Computed values

crystal; symmetry; system; method; remark; result; experiment
Cd2Hg2ZnSe5; R3m; +2.4% biaxial strain in the (10-10) plane, other dimensions held; Stillinger-Weber (force field); -; lowest zone-center optical phonon frequency (negative if imaginary) 31.56 1/cm; -
rock-salt HfC; #225; +2% (111) biaxial strain; DFT-PBEsol; -; volume 12.6 Å3/atom; -
KRbMg2Sb2; #99; -; vdW-DF3-opt1; -; volume 31.8 Å3/atom; -
LaAlSe2; #31; -; TASK; -; hole effective mass (harmonic mean over directions) 0.421 mₑ; -
Ag4SnSb; #123; +1.5% (110) biaxial strain; OFR2; -; volume 20.0 Å3/atom; -
K5PS; #123; -; DFT (r2SCAN); -; formation energy -0.71 eV/atom; -
V2Zn2C; #166; -; PET-OMat-S (machine-learned potential); -; lowest zone-center optical phonon frequency (negative if imaginary) 79.46 1/cm; -
half-Heusler HfRhAs; -; -; DD-PBE0; -; calculated band-gap energy 0.72 eV; -
ZrSnO4; #119; +2.4% equibiaxial strain in (001), other strain components zero; rigid-ion Morse (force field); -; lowest zone-center optical phonon frequency (negative if imaginary) 175.4 1/cm; -
Ni5As; #65; -; DFT (r2SCAN); doubtful; lowest zone-center optical phonon frequency (negative if imaginary) 140.0 1/cm; -
CsAuHgTe2; #67; -; DFT-PBEsol; -; formation energy -0.43 eV/atom; -
Pt3SeS3Te2; #156; -1.2% (0001) biaxial strain; r2SCAN+D3(BJ); without LO-TO splitting; ω_max(Γ) 319 1/cm; -
GeSi2; #119; uniaxially strained by -1.2% along [001]; PBEsol on HSE06 bands + SOC; -; "300 K hole mobility μ_p, avg. over crystal directions 3648 cm²/Vs; hole mobility parallel to the applied stress at 300 K 3944 cm²/Vs; average hole mobility perpendicular to the stress at 300 K 3500 cm²/Vs"; -
ordered Hf0.5Ti0.5Rh3; #123; -; DFT (r2SCAN); -; formation energy -0.72 eV/atom; -
Ir5CuAl4; #123; -; SCAN; -; calculated band-gap energy 0.00 eV; -
ordered In0.2Al0.8P; #8; -; DFT-PBEsol; -; "hole effective mass (harmonic mean over directions) 0.361 mₑ; Hill shear modulus 42.59 GPa; VRH Young's modulus 109.0 GPa; highest zone-center phonon frequency of the computed cell 438.6 1/cm; Poisson's ratio (Hill) 0.280; theoretical Vickers hardness (H_v, empirical model) 6.431 GPa"; -
CaAl2Te4; #125; +1% equibiaxial strain in (001), other strain components zero; DFT-PBEsol; doubtful; "mean high-frequency relative permittivity 8.579; mean long-wavelength refractive index 2.929"; -
SrPdAuSi2; #119; uniaxially strained by -2.4% along [110]; hybrid DFT (HSE06); doubtful: the k-mesh, or the interpolation on it, may be too coarse; "E(ε) − E(0) 2.490 meV atom⁻¹; tension-positive uniaxial stress -1.797 GPa"; -
MgAlGaSnAs4; #82; at p = 4 GPa; PBEsol+D3(BJ); -; volume 23.1 Å3/atom; -
PbSi5C6; #25; -; DFT-PBEsol; doubtful; "mean high-frequency relative permittivity 8.344; mean long-wavelength refractive index 2.889"; -
wurtzite BP; -; +1% (10-10) biaxial strain; DFT (r2SCAN); -; "E(ε) − E(0) 3.186 meV atom⁻¹; average in-plane stress (σ_xx + σ_yy)/2 (tensile > 0) 4.492 GPa"; -
CuAlSe2; P42/m; -; DFT (r2SCAN); -; "mean high-frequency relative permittivity 4.784; mean long-wavelength refractive index 2.187; signed birefringence (n_ε − n_ω) 0.149"; CuAlSe2 (chalcopyrite, I-42d): electronic permittivity = 6.3 (from refractive index squared), refractive index = 2.6
InAl6P6As; #160; cell parameters taken from GaAl6P6As; PET-MAD-S 1.6 (machine-learned potential); without LO-TO splitting; ω_max(Γ) 493 1/cm; -
beta-cristobalite SiO2; #122; +3% (110) biaxial strain; Tersoff (force field); without LO-TO splitting; ω_max(Γ) 1208 1/cm; unstrained SiO2 (rutile (stishovite), P42/mnm): highest zone-centre phonon = 967 cm⁻¹ (Raman scattering)
wurtzite SiGe; P63mc; -; hybrid DFT (HSE06); -; calculated band-gap energy 1.01 eV; Si0.5Ge0.5 (alloy, amorphous): optical gap = 1.45 eV (film, hydrogenated a-Si,Ge:H, about 50 at.% Ge, glow discharge, Tauc plot)
SrSiTeO6; #188; -; r2SCAN+D3(BJ)-ATM; -; conduction-band effective mass 0.56 mₑ; -
CuGaW2O6; #146; +0.8% (0001) biaxial strain; AM05; -; N(E) within ~0.2 eV of E_F 0.528 states/eV per atom; -
CuAlS2; P63/mmc; +2.4% uniaxial strain along [11-20], other dimensions held; r2SCANh; -; calculated min. direct gap 2.644 eV; unstrained CuAlS2 (chalcopyrite, I-42d): band gap = 3.49 eV (300 K, direct, electroreflectance)
Na2LiAg3C6; #155; -; DFT (r2SCAN); -; formation energy 0.33 eV/atom; -
GaAl5P6; #115; -; DFT-PBEsol; -; "lowest zone-center optical phonon frequency (negative if imaginary) 77.08 1/cm; directionally averaged lattice thermal conductivity κ_L at 300 K 41.80 W/(m K); κ_L perpendicular to c at 300 K 47.64 W/(m K); c-axis lattice thermal conductivity at 300 K 30.12 W/(m K); average κ_L at 300 K (isotopically pure) 42.28 W/(m K)"; -
K2NaSbO4; I-4; -; DFT (r2SCAN); doubtful; hole effective mass (harmonic mean over directions) 7.709 mₑ; -
MgZrN2; #166; +1% (0001) biaxial strain; MACE-MPA-0+D3(BJ) (machine-learned potential); -; volume 11.5 Å3/atom; -